Computed values

Q: What does PBEsol give for InSb (ε_biax = +2% in the (001) plane) (remark: without LO-TO splitting)?
A: The highest Γ-point phonon frequency is 170 1/cm.
Experimentally, unstrained InSb (zinc blende, F-43m) has a highest zone-centre phonon of 180 cm⁻¹ (Raman spectroscopy).

Task: estimate the PBEsol result for Rb₂K₂CsF₅ (space group C2/m) (under uniaxial strain of -3% in the [001] direction, other dimensions fixed).
Answer: frequency of the lowest Γ-point optical mode (negative values denote imaginary frequencies) 50.75 1/cm, mean electronic dielectric constant ε∞ 2.204 and mean long-wavelength refractive index 1.485

Task: estimate the SevenNet-l3i5 (machine-learned potential) result for RuIr₂ (space group Immm).
Answer: frequency of the lowest Γ-point optical mode (negative values denote imaginary frequencies) 100.3 1/cm

Task: estimate the HSE06 result for CdNa₂SiS₂Se₂ (space group Fmm2).
Answer: calculated VBM–CBM gap 2.2 eV